DFT results

Q: What does r²SCAN+rVV10 give for the (111) surface of ThSb (Fm-3m) (ending in half a plane of Sb over Th)?
A: The mean in-plane tensile surface stress is 1.3 N/m.

Task: estimate the r²SCAN+rVV10 result for the (110) surface of luzonite-type In3GaAs4 (P-43m) (ending in As over 2 In, from the bulk band edges).
Answer: valence band maximum below the vacuum level 5.04 eV

Task: estimate the r²SCAN with HSE06 band edges result for interstitial H in Bi2P4O13 (C2/c) (in the growth that favours it most).
Answer: formation energy ΔE$_{f}$ with the Fermi level at the center of the bandgap 1.12 eV

Task: estimate the r²SCAN result for a (10-10)-oriented surface of Ca$_{9}$Ge$_{3}$N$_{2}$ (P-3m1, No. 164) (half a plane of CaGe termination above 2 Ca).
Answer: WF 3.12 eV

Q: What does r²SCAN with HSE06 band edges give for a Mn dopant on a Zr site in scheelite-type zirconium silicate?
A: The number of unpaired spins in charge state +2 is 3, the number of unpaired spins in charge state +1 is 4, the number of unpaired spins in charge state 0 is 3, the number of unpaired spins in charge state -1 is 4 and the number of unpaired spins in charge state -2 is 5.

Q: What does r²SCAN+rVV10 with HSE06 band edges give for a Ni dopant on a Ge site in Sr$_{2}$GeSe$_{4}$ (Ama2, No. 40)?
A: The (+2/+1) defect level above the top of the valence band is 0.25 eV, the (+2/+1) defect level below the bottom of the conduction band is 2.46 eV, the (+1/0) defect level above the top of the valence band is 0.59 eV, the (+1/0) defect level below the bottom of the conduction band is 2.11 eV, the (0/-1) defect level above the top of the valence band is 0.96 eV and the (0/-1) defect level below the bottom of the conduction band is 1.74 eV.

Q: What does r²SCAN give for a (001)-oriented surface of V$_{5}$MnO$_{12}$ (C2, No. 5) (O termination above MnV$_{2}$O$_{2}$)?
A: The WF is 4.50 eV.

Q: What does r²SCAN give for a (0001)-oriented surface of PtRh$_{3}$Y$_{2}$ (R-3m, No. 166) (half a plane of Pt termination above Y)?
A: The WF is 3.22 eV.

Task: estimate the r²SCAN result for a (100)-oriented surface of ordered inverse spinel zinc orthostannate (P4$_{1}$22, No. 91) (half a plane of Zn$_{2}$O$_{4}$ termination above ZnSn).
Answer: surface formation energy 1.20 J/m^2

Q: What does r²SCAN give for a (01-12)-oriented surface of Sc$_{4}$Ba$_{3}$O$_{9}$ (R-3, No. 148) (half a plane of BaO termination above O, from the bulk band edges)?
A: The electron affinity χ is 0.28 eV.

Task: estimate the r²SCAN+rVV10 result for NiTe$_{2}$Se$_{2}$ (C2/m, No. 12).
Answer: energy per unit area required to peel a layer from the bulk 23.7 meV/Å², E$_{exfol}$/atom 94 meV/atom, monolayer density of states at the Fermi level 0.48 per eV per atom, monolayer work function 5.09 eV and net moment μ$_{net}$ of the free-standing layer 0.25 μB per formula unit

Task: estimate the r²SCAN result for a (111)-oriented surface of Zn$_{3}$Hf$_{3}$N (Fd-3m, No. 227) (3 Hf termination above ZnN$_{3}$).
Answer: WF 3.57 eV

Task: estimate the r²SCAN with HSE06 band edges result for an O self-interstitial in Nb$_{2}$Ca$_{4}$O$_{9}$ (P2$_{1}$/c, No. 14) (in the growth that favours it most) (remark: further charges may be stable).
Answer: energy of formation for net charge 0 with the electron chemical potential at the VBM 2.05 eV, energy of formation for net charge -1 with the electron chemical potential at the VBM 4.93 eV and energy of formation for net charge -2 with the electron chemical potential at the VBM 7.42 eV

Task: estimate the r²SCAN with HSE06 band edges result for Co on Mg's site in MgGeN2 (Cm) (site 2a at 0 0 0, in equilibrium with the phases into which the crystal would decompose) (remark: further charges may be stable).
Answer: energy of formation for net charge +2 with the electron chemical potential at the VBM 0.85 eV, energy of formation for net charge +1 with the electron chemical potential at the VBM 0.66 eV, energy of formation for net charge 0 with the electron chemical potential at the VBM 1.62 eV and energy of formation for net charge -1 with the electron chemical potential at the VBM 5.06 eV

Task: estimate the HSE result for a (101)-oriented surface of GaCuGeTe$_{4}$ (I-4, No. 82) (Te termination above Cu, from the bulk band edges).
Answer: valence band maximum below the vacuum level 5.57 eV

Q: What does r²SCAN give for a neutral Cu vacancy in CaCu2O4 (I41/a) (Cu-rich)?
A: The formation energy is 4.80 eV.

Q: What does r²SCAN give for a (20-1)-oriented surface of Ti$_{7}$P$_{4}$ (C2/m, No. 12) (half a plane of Ti termination above P)?
A: The outward relaxation of surface Ti atoms relative to the slab center is -0.15 angstrom.

Task: estimate the HSE result for a (102)-oriented surface of ordered Hg$_{0.5}$Cd$_{0.25}$Zn$_{0.25}$S (I-42m, No. 121) (S termination above Hg$_{2}$CdZnS$_{2}$, from the bulk band edges).
Answer: electron affinity χ 4.93 eV

Q: What does r²SCAN+rVV10 with HSE06 band edges give for Cd on the Te site in BeCd$_{3}$Te$_{4}$ (I-42m, No. 121)?
A: The (+2/+1) defect level above the top of the valence band is 0.88 eV, the (+2/+1) defect level below the bottom of the conduction band is 1.19 eV, the (+1/0) defect level above the top of the valence band is 0.93 eV, the (+1/0) defect level below the bottom of the conduction band is 1.14 eV, the (0/-1) defect level above the top of the valence band is 1.53 eV and the (0/-1) defect level below the bottom of the conduction band is 0.54 eV.

Task: estimate the r²SCAN result for a randomly mixed alloy of NiAl$_{0.733}$Sc$_{0.267}$ (Pm-3m, No. 221).
Answer: formation energy from the elements -0.60 eV/atom

Q: What does r²SCAN give for a (100)-oriented surface of B2 PtZr (half a plane of Pt termination above Zr)?
A: The surface formation energy is 1.33 J/m^2.

Task: estimate the r²SCAN result for a (001)-oriented surface of AlY$_{2}$Si$_{2}$ (Immm, No. 71) (Y termination above AlSi$_{2}$).
Answer: outward relaxation of surface Y atoms relative to the slab center -0.14 angstrom

Task: estimate the HSE result for Zr$_{\mathrm{i}}$ diffusion in diamond-cubic silicon (q = +1, unpaired electrons: 3) (remark: If the spin changes on the way, to 1 unpaired electrons, the barrier in r2SCAN could be as low as 2.15 eV; If the spin changes on the way, to 1 unpaired electrons, the barrier in HSE06 could be as low as 2.20 eV).
Answer: migration barrier in all three dimensions 2.65 eV

Q: What does r²SCAN with HSE06 band edges give for Cl on S's site in Na2Cu4S3 (C2/m) (site 4i at 0.34 0 0.89, in the growth that favours it most) (remark: further charges may be stable)?
A: The energy of formation for net charge +1 with the electron chemical potential at the VBM is 1.19 eV and the energy of formation for net charge -1 with the electron chemical potential at the VBM is 2.19 eV.

Q: What does r²SCAN give for a random alloy of CuIn0.625B0.375S2 (I-42d)?
A: The average volume per atom is 18.4 A^3/atom.

Q: What does r²SCAN give for a (0001)-oriented surface of ordered ScPt$_{2}$Ga$_{0.5}$Al$_{0.5}$ (P-3m1, No. 164) (half a plane of Pt termination above Sc, Pt and Al)?
A: The WF is 3.76 eV.

Q: What does r²SCAN+rVV10 give for a (01-11)-oriented surface of trigonal GST (Te termination above Ge)?
A: The WF is 4.62 eV.
When Ge2Sb2Te5 (metastable rock salt, Fm-3m) is measured, the work function is 5.1 eV (film, (111) face, laser photoemission).

Task: estimate the r²SCAN with HSE06 band edges result for interstitial H in rutile MgF2 (P42/mnm) (in the growth that favours it most) (remark: further charges may be stable).
Answer: formation energy ΔE$_{f}$ with the Fermi level at the center of the bandgap 1.92 eV

Q: What does r²SCAN give for a randomly mixed alloy of Cu$_{2}$Cd$_{0.667}$Zn$_{0.333}$GeSe$_{4}$ (I-42m, No. 121)?
A: The mean Cd–Se NN distance is 2.66 angstrom and the mean Zn–Se NN distance is 2.49 angstrom.

Q: What does r²SCAN give for the (100) surface of Cu5Cr2O10 (P-1) (ending in Cu over O)?
A: The mean in-plane tensile surface stress is 0.2 N/m.

Q: What does r²SCAN give for a pair of Al_Ga and Ga_Al antisite defects in ordered Ga$_{1.75}$Al$_{0.25}$O$_{3}$ (P-1, No. 2) (charge: 0)?
A: The swap energy ΔE$_{swap}$ for two nearby atoms is 0.03 eV.

Task: estimate the r²SCAN result for a (010)-oriented surface of HgCu$_{2}$SiSe$_{3}$S (Cm, No. 8) (Cu termination above Se).
Answer: outward relaxation of surface Cu atoms relative to the slab center -0.82 angstrom